Q: What does SevenNet-l3i5 (machine-learned potential) give for neutral Cl on the Br site (Cl_Br) in ordered LiCl0.75Br0.25 (#166) (32-atom supercell, referenced to the pure elements)?
A: The energy of formation is -0.47 eV.

Q: What does DFT (LDA) give for a two-dimensional structure of α-SnO (#129) (2-layer stack)?
A: The calculated E_g is 1.03 eV.
As measured, SnO (P4/nmm) has an optical gap of 4.2 eV (nanostructure, 1 layer, electron energy-loss onset).